First-principles data

cubic perovskite YAlO3 in Pm-3m, at 2 GPa; PET-OMat-S (machine-learned potential); volume: 10.1 Å³ per atom [experimental value: YAlO3 (P63/mmc) at ambient pressure: volume 12.34 Å³/atom (diffraction)]
Ti₂VCu₃ in P3m1, 6 GPa; SevenNet-0 (machine-learned potential); volume: 13.3 Å³ per atom
PbGeSb₂TeSe₄ in Cm; PET-OMat-S (machine-learned potential); volume: 30.3 Å³ per atom
SnCoPF in P4/mmm; LDA+U; volume: 16.3 Å³ per atom